Compound	Symmetry	System	Functional	Remark	Result	experiment
NbSiC2	R3m	-	r²SCAN	-	DOS within ~0.2 eV of EF 0.444 states/eV per atom; mean Fermi speed 3.362 10⁵ m/s	-
B11 ZrAg	P4/nmm	-	LDA	-	DOS within ~0.2 eV of EF 0.571 states/eV per atom; mean Fermi speed 4.897 10⁵ m/s	-
ordered WSe0.5Te1.5	Pm	neutral missing Se atom (v_{Se}) (site 1 of 2), 24-atom simulation cell	rev-vdW-DF2	-	DOS within ~0.4 eV of EF 0.344 states/eV per atom	-
W2MoS4Se2	Cm	-	HSE06@PBE	-	theoretical Eg 1.30 eV	-
ordered Sn0.5Si0.5Se2	-	nanosheet	PW91	-	theoretical Eg 0.00 eV	-
Co2Ni3CuAl6	Pmm2	-	r²SCAN	-	DOS within ~0.4 eV of EF 0.408 states/eV per atom	-
(11-20) wurtzite Si0.5Ge0.5 surface	-	H-capped slab of thickness 7.8 Å	LDA	-	CBM depth below vacuum 3.35 eV	-
VNi2	-	(001) thin film, thickness t ≈ 8 Å	LDA (VWN)+SOC	-	theoretical Eg 0.00 eV	-
(100) HfNiSi2 surface	Pmn21	5.7-Å-thick slab	SevenNet-0 (machine-learned potential)	-	γ_surf 1.18 J/m2	-
B2NP	R3m	-	PET-OMat-S (machine-learned potential)	-	E_f -0.30 eV/atom	-
1T-hafnium disulfide	-	-	GLLB-SC	-	CBM effective mass 0.63 m0	-
AuAg2	Cm	neutral missing Au atom (v_{Au}) (site 2 of 4), 36-site supercell, μ_Au at the Au-rich limit	MACE-MPA-0 (machine-learned potential)	-	formation energy 0.70 eV	-
ordered Mg0.5Zn0.5Se	P3m1	neutral missing Zn atom (v_{Zn}) (site 1 of 3), 36-atom simulation cell	PBEsol+D3(BJ)	doubtful: the moment doesn't fit the electron count, so bands are partly filled on this k-mesh	net magnetic moment of the simulation cell (spin only) 1.826 μ_B; highest spin moment of any atom 0.204 μ_B	-
ordered Cd0.5Hg0.5S	-	(11-20) thin film, ~8 Å thick ({110} of the parent cubic lattice), outermost S replaced by Te	RPBE+D3	-	CBM depth below vacuum 3.98 eV	-
CrSiTe3	R-3	-	HSE06	doubtful: the step to a band edge, which was taken from another method's bands, may not hold here	theoretical Eg 0.91 eV	band gap = 0.4 eV (layered rhombohedral R-3, single crystal, 300 K, UV-visible absorption)
ScInAl2N4	Pm	-	PBE	doubtful	hole effective mass (harmonic mean over directions) 0.726 m0	-